First-principles data

Q: What does DFT-r2SCAN give for Ta4CoBe [P4/mcc]?
A: The theoretical density is 14.52 g cm⁻³, the ΔE vs. competing phases is 27 meV/atom, the cohesive energy is 6.88 eV/atom and the total DOS at the Fermi energy is 0.85 per eV per atom.

Task: estimate the DFT-r2SCAN result for V3Co5Ni4 [C2/m, monoclinic].
Answer: B0 205 GPa

Q: What does DFT-r2SCAN give for KNbS2 [P6_3/mmc, hexagonal]?
A: The electronic contribution to the dielectric constant from r2SCAN is 9.89.

Task: estimate the DFT-r2SCAN result for V2FeH6 [Fm-3m, cubic].
Answer: theoretical density 4.69 g cm⁻³, ΔE vs. competing phases 123 meV/atom, cohesive energy 3.18 eV/atom and total DOS at the Fermi energy 0.44 per eV per atom

Task: estimate the DFT-r2SCAN result for MnNiGa3 [P3m1, trigonal].
Answer: heat of formation -0.3 eV/atom

Q: What does r2SCAN+U give for RbVO3 [P21/m] (no spin)?
A: The heat of formation is -2.4 eV/atom.

Q: What does r2SCAN+U give for BaSrCo2O5 [Pmmm, orthorhombic]?
A: The heat of formation is -2.0 eV/atom.

Q: What does r2SCAN+rVV10 give for RbAuTe [Pnma, orthorhombic]?
A: The B0 is 16 GPa.

Q: What does DFT-r2SCAN give for FePd2Au [P4/mmm, tetragonal]?
A: The net magnetic moment μ is 1.0 μB per atom.

Task: estimate the DFT-r2SCAN result for NaSr2OsO6 [P2_1/c, monoclinic].
Answer: heat of formation -2.2 eV/atom

Q: What does DFT-r2SCAN give for YMnPO [P4/nmm, tetragonal]?
A: The cell volume per atom is 16 Å^3/atom.

Measurements on BaAg2GeS4 (I-42m) find a volume of 23.36 Å³/atom (diffraction).
Q: What does DFT-HSE06 give for BaAg2GeS4 [I-42m, tetragonal]?
A: The cell volume per atom is 24 Å^3/atom.

Task: estimate the DFT-r2SCAN result for TiCoZnAl4 [P4/mmm].
Answer: net magnetic moment μ 0.0 μB per atom

Task: estimate the DFT-r2SCAN result for Li4CaAs2 [P6_3/mmc, hexagonal].
Answer: net magnetic moment μ 0.0 μB per atom

Task: estimate the DFT-PBE result for Rb2ZrSe3 [Cmcm, orthorhombic].
Answer: heat of formation -1.4 eV/atom

Q: What does DFT-r2SCAN give for La2CrO6 [I-42m, tetragonal]?
A: The net magnetic moment μ is 0.0 μB per atom.

As measured, SrCr2As2 (I4/mmm) has an ordered moment of 1.9 μB (for Cr, give or take 0.1, at 12 K, by neutron diffraction, on a polycrystal).
Q: What does DFT-PBE give for SrCr2As2 [I4/mmm]?
A: The maximum local magnetic moment is 2.49 μ_B, the magnetisation μ0M is 0.00 T, the spin polarization ratio at the Fermi energy (absolute value) is 0.0 % and the energy change from FM to the most stable non-FM ordering is -138 meV per magnetic atom.

Task: estimate the PBE against the same mixture result for TiMoB4 [P6/mmm, hexagonal] (compare: mixture).
Answer: formation energy from competing phases (GGA-PBE) 62 meV/atom

Task: estimate the r2SCAN+U+rVV10 result for CsCoCl4 [P2_1/c, monoclinic].
Answer: heat of formation -1.2 eV/atom

Task: estimate the PBEsol+DMFT at 600 K with a fixed double counting, paramagnetic result for Co4Ni5H [I4/mmm] (double counting: fixed, kelvin: 600).
Answer: DMFT gap in the paramagnetic phase 0.0 eV, DMFT mass renormalization 2.4, Sommerfeld coefficient γ per formula unit from DMFT 184.6 mJ/(mol K²), largest long-lived local moment along one axis in paramagnetic DMFT 1.0 μ_B and maximum root-mean-square z component of the instantaneous local moment in DMFT 1.68 μ_B

Q: What does DFT-PBE give for Nb2OsB2 [P4/mbm, tetragonal]?
A: The heat of formation is -0.6 eV/atom.

Task: estimate the r2SCAN+rVV10 result for LuBiCl6 [C2, monoclinic].
Answer: heat of formation -1.9 eV/atom

Task: estimate the r2SCAN+U result for Li2NbV3O8 [P4_332, cubic].
Answer: theoretical density 4.28 g cm⁻³ and ΔE vs. competing phases 21 meV/atom

Q: What does r2SCAN+D4 give for AsTeCl [P-3m1]?
A: The theoretical density is 4.74 g cm⁻³ and the ΔE vs. competing phases is 39 meV/atom.